Within PBEsol, harmonic, tetragonal AgAlTe2 in I-42d, tetragonal is found to have a lowest optical phonon at Γ (negative if imaginary) by PBEsol of 32 cm⁻¹, a highest phonon at Γ without the LO shift by PBEsol of 311 cm⁻¹, a lowest phonon among the waves that double the cell (negative if imaginary) by PBEsol of 28 cm⁻¹, a most imaginary phonon (negative, or 0 if there is none) by PBEsol of 0 cm⁻¹, a highest phonon by PBEsol of 327 cm⁻¹ and a mean phonon frequency by PBEsol of 143 cm⁻¹. trigonal SrAlSiF in P3m1, trigonal was studied in r2SCAN, where its calculated band gap equals 0.9 eV. Within PBEsol, quasi-harmonic to first order, orthorhombic ThIr in Pnma, orthorhombic is found to have a mean linear thermal expansion at 300 K by PBEsol of 6.4 10⁻⁶/K, a mean linear thermal expansion from 300 to 1000 K by PBEsol of 6.5 10⁻⁶/K and a mean Grüneisen parameter at 300 K by PBEsol of 1.45. Within r²SCAN+rVV10, tetragonal LiAlF4 in I-4, tetragonal is found to have a net magnetic moment of 0.0 μB/atom. cubic MgPd2Ga in Fm-3m, cubic was studied in PBEsol, where its density equals 8.67 g/cm³ and its states at Fermi level equals 0.39 per eV per atom. Within r²SCAN+rVV10, tetragonal Cs2PdAt6 in I4/mmm, tetragonal is found to have a density of 6.97 g/cm³ and an energy above competing phases of -2 meV/atom. anatase TiO2 in I41/amd was studied in r2SCAN, where its density equals 3.88 g/cm³ and its cohesive energy equals 6.78 eV/atom. As measured, it has a density of 3.9 g/cm³ (anatase) and a cohesive energy of 6.5625 eV per atom (anatase, 0 K). Within r2SCAN, monoclinic KReO4 in P21/m, monoclinic is found to have a volume of 18 Å³/atom. As measured, KReO4 (I41) has a volume of 16.84 Å³/atom (diffraction). Within r²SCAN+rVV10, orthorhombic CsSrCl3 in Cmcm, orthorhombic is found to have a volume of 33 Å³/atom. tetragonal LaMg2Ag2 in I4/mmm, tetragonal was studied in r2SCAN, where its formation energy equals -0.2 eV/atom. Within r²SCAN+rVV10, Li2SnGeS4 in I-42m is found to have a formation energy of -0.9 eV/atom. HfTa4C5 in I4/mmm was studied in r2SCAN, where its formation energy equals -0.8 eV/atom.